Mg3ZnGe2O8 (space group #166) was studied in PBEsol+D3(BJ) (remark: doubtful), where its hole effective mass (harmonic mean over directions) equals 1.360 m₀. NiZnPb2 (space group #164) was studied in GGA-PBEsol, where its elastic modulus C33 equals 121.9 GPa, its elastic modulus C44 equals 36.48 GPa, its Voigt-Reuss-Hill Poisson ratio ν_VRH equals 0.321, its polycrystalline longitudinal sound velocity equals 3.136 km s⁻¹, its transverse elastic wave velocity in the polycrystal equals 1.609 km s⁻¹ and its elastic Debye temperature θD equals 195.6 K. Within PET-OMat-S+D3(BJ) (machine-learned potential), Hf2SnSiO8 (space group #2) ((010) biaxial strain, ε = -1%) is found to have a mean atomic volume of 11.1 Å³/atom. Within GGA-PBEsol, PbSn (space group #166) (remark: doubtful) is found to have a relative energy vs. the F222 polymorph of -48.69 meV/atom. Within GGA-PBE, Mo2SbS2 (space group #11) (-2% uniaxial strain parallel to [001]) is found to have a mean atomic volume of 19.1 Å³/atom. Measurements on unstrained Mo2SbS2 (P21/m) find a volume of 18.68 Å³/atom (diffraction). Within WC, an atomically thin sheet of CrSBr (uniaxial ΔL/L0 = -1.2% along the in-plane direction orthogonal to a shortest lattice vector) is found to have an ionization potential (IP) of 5.91 eV. Within GGA-PBE, WSiC2 (space group #156) ((0001) biaxial strain, ε = -2%) is found to have a near-Fermi-level density of states (DOS, window half-width ≈ 0.2 eV) of 0.410 states/eV per atom, an energy relative to the unstrained structure of 14.06 meV/atom and an average in-plane stress (σxx + σyy)/2 (tensile > 0) of -9.995 GPa. Within GGA-PBE, an atomically thin sheet of WVSe3Te (constrained to the WMoSe3Te lattice) is found to have a theoretical bandgap energy of 0.00 eV.